First-principles data

Task: estimate the DFT (PBEsol) result for tetragonal hafnium tin titanium nitride HfSnTiN₃ (I4mm).
Answer: calculated band gap 0.00 eV

Q: What does DFT (PBEsol) give for tetragonal vanadium zirconium nitride VZr₂N₃ (I4/mmm) (remark: not the ground state)?
A: The transverse speed of sound in a polycrystal is 4.546 km/s and the elastic Debye temperature is 678.2 K.

Task: estimate the SevenNet-l3i5 (machine-learned potential) result for hexagonal zirconium molybdenum nitride ZrMoN₂ (P6̄m2).
Answer: shear modulus (Hill average) 95.78 GPa, Young's modulus (Hill average) 260.1 GPa, elastic constant C11 379.3 GPa, elastic constant C12 215.6 GPa, elastic constant C13 279.2 GPa and elastic constant C33 525.9 GPa

Q: What does PBE+D3 give for tetragonal barium cadmium oxide BaCdO₂ (P4/mmm) (remark: doubtful: the cell and its end members may not have kept one structure)?
A: The energy of mixing from CdO and BaO in the Fm-3m structure is 206.6 meV/atom.

Task: estimate the DFT (PBEsol) result for trigonal sodium germanide NaGe₂ (P3̄m1).
Answer: lowest optical phonon at the zone centre (negative if imaginary) 108.4 cm⁻¹

Q: What does PET-MAD-S 1.6 (machine-learned potential) give for fluorite-type CoSi2 (Fm-3m)?
A: The lowest optical phonon at the zone centre (negative if imaginary) is 301.6 cm⁻¹.

Task: estimate the BLYP result for CdPbSnSe3 (P3m1).
Answer: hole mass (harmonic mean over directions) 0.401 m_e

Q: What does HSE06@PBE give for GaBAs2 (P-4m2)?
A: The calculated band gap is 0.94 eV.

Task: estimate the r2SCAN meta-GGA result for MgSb2 (I4/mcm).
Answer: energy of formation -0.02 eV per atom

Task: estimate the AM05 result for hexagonal titanium niobium nitride TiNbN₂ (P6̄m2) (in the unit cell of TiMoN₂).
Answer: density of states within about 0.2 eV of the Fermi level 0.570 states/eV per atom and mean Fermi velocity 2.612 10⁵ m/s

Q: What does revPBE+D3(BJ) give for trigonal CaSi₂Ge₂ (P3̄m1) (in the unit cell of CaAl₂Ge₂)?
A: The density of states within about 0.2 eV of the Fermi level is 0.301 states/eV per atom.

As measured, BeO (P63mc) has a formation enthalpy of -609.4 kJ/mol, or -3.158 eV/atom (298 K, Kubaschewski thermochemical tables).
Q: What does DFT-LDA give for wurtzite BeO (P6₃mc)?
A: The energy of formation is -3.05 eV per atom.